Na2Ba2UO2S4 (P-1): calculated and measured properties

Volume. In the lab it is 22.92 Å³/atom (100 K, diffraction). Calculations give 22.97 Å³/atom with r2SCAN+rVV10, 23.4 Å³/atom with PET-MAD-S 1.6 (machine-learned potential), 22.94 Å³/atom with r2SCAN+D3(BJ), 22.69 Å³/atom with PBEsol, 23.42 Å³/atom with r2SCAN, 23.95 Å³/atom with PET-OMat-S (machine-learned potential) and 23.47 Å³/atom with HSE06.